In experiments on NbPt3 (P21/m), the volume is 15.35 Å³/atom (diffraction). NbPt3 intermetallic (Pm-3m) was studied in HSE06, where its volume equals 15.5 Å3/atom.